First-principles data

KBiSe2 (R-3m) | HSE06 | computed smallest direct gap 2.10 eV | computed band gap in the presence of spin-orbit coupling 1.16 eV [measured: band gap = 1.09 eV (powder, diffuse reflectance); KBiSe2 (alloy, Fm-3m): band gap = 0.84 eV (diffuse reflectance)]
SrMo2O4 (I4_1/amd, #141) | r2SCAN+U | average volume per atom 14 A^3/atom
AgPdZr2F11 (C2/m, #12) | r²SCAN | net magnetization 0.0 μ_B/atom
silver bismuth tetraiodide (AgBiI4) (Imma, #74) | r²SCAN | ΔEf -0.4 eV/atom
Cd4ZnTe5 (I-4), (312) surface | band alignment in G0W0 (on r2SCAN's bands) | G₀W₀ ionisation potential (IP) 6.29 eV | electron affinity χ of the lowest-energy surface from G_0W_0 4.39 eV
HfAsTe (Immm, #71) | r2SCAN+rVV10 | bulk modulus K 93 GPa
Ac2TlGe2 (P4/mbm, #127) | r²SCAN | bulk modulus K 56 GPa
AsS2 (C2, #5) | rev-vdW-DF2 | net magnetization 0.0 μ_B/atom
3R-Gd2Co7 | r²SCAN | ΔEf -0.1 eV/atom
corundum-type In2O3 (R-3c) | r2SCAN+rVV10 | rigidity modulus 69 GPa | E 183 GPa [measured: In2O3 (phase not stated): Young's modulus = 160.03 GPa (film, 298 K, crystallised by plasma bombardment at -800 V bias, on glass, 30 nm indentation depth, nanoindentation)]
Ne63Tl (Fm-3m) | rev-vdW-DF2 | average volume per atom 24 A^3/atom
ordered Ag2ZnSiSe3.875S0.125 (P1, #1) | r2SCANh | average volume per atom 24 A^3/atom